According to PET-OMAD-S (machine-learned potential), Mg3Lu4Ga in P4/mmm has a formation energy from the elements of -0.19 eV atom⁻¹.
At the MACE-MPA-0 (machine-learned potential) level, In3Ni4 in I4/mmm (remark: doubtful: it relaxed to a cell whose proportions differ from the given one's by over 8%) shows an average volume per atom of 15.3 Å³/atom.
At the HSE03 level, TaLaN2O in Fmmm (-1.5% [100] uniaxial strain) shows a calculated E_g (direct) of 1.466 eV. In experiments on unstrained TaLaN2O (alloy, Imma), the band gap is 2.0 eV (optical measurement).
According to r²SCAN, ordered Cs2Mg0.5Cd0.5Ge in C2/m (at the lattice parameters of Cs4MgCdPb2) has an elastic-constant Debye temperature T_D of 80.40 K.
At the HSE level, Sc3Y3C2 in C2 shows a calculated bandgap of 0.00 eV.
According to HSE06+D3, C28H30O2S2 in P-1 (at 2 GPa) has a distance from O to its farthest first-shell neighbor of 1.217 angstrom and a relative volume change of -11.94 %.
According to r²SCAN, SnGe5 in P21/m (+0.5% biaxial strain in the (001) plane) has an average volume per atom of 25.0 Å³/atom.
According to r²SCAN, Sr3Ca3Zn2 in Pmmm has a density ρ of 2.836 g/cm³, a nearest-neighbor distance averaged over all atoms of 3.413 angstrom, an a-axis length of 5.488 angstrom, a b-axis length of 9.993 angstrom and a lattice constant c of 10.97 angstrom.